La2Ti2O7 (Cmc21) by r2SCAN -> net spin moment 0.00 Bohr magnetons per atom
CsSnSe₃ (P1̄) by r2SCAN+rVV10 -> net spin moment 0.00 Bohr magnetons per atom
Ni₂InSbO₆ (R3) by r2SCAN+U -> net spin moment 0.00 Bohr magnetons per atom
inverse spinel Zn2SnO4 (Imma) by r2SCAN -> net spin moment 0.00 Bohr magnetons per atom
plutonium monoantimonide (P4/mmm) by r2SCAN (remark: the magnetic order is undecided) -> net spin moment 0.00 Bohr magnetons per atom; vs experiment: PuSb (Fm-3m): saturation moment per atom = 0.335 μB (magnetization along the easy [100] axis)
TiV₃O₈ (P1) by r2SCAN+U -> net spin moment 0.25 Bohr magnetons per atom
NaMgScMoO6 (P21) by r2SCAN -> net spin moment 0.00 Bohr magnetons per atom
Ca₃AuSn₃ (C2/m) by r2SCAN -> net spin moment 0.00 Bohr magnetons per atom
Tm₄BS₃ (R3̄m) by r2SCAN (remark: 4f moments left out; the magnetic order is undecided) -> net spin moment 0.00 Bohr magnetons per atom
V2P3O10 (P21/m) by r2SCANh -> net spin moment 0.00 Bohr magnetons per atom
Zn4In2O7 (P63/mmc) by r2SCAN -> net spin moment 0.00 Bohr magnetons per atom
HfHg₆ (P4/mmm) by r2SCAN -> net spin moment 0.00 Bohr magnetons per atom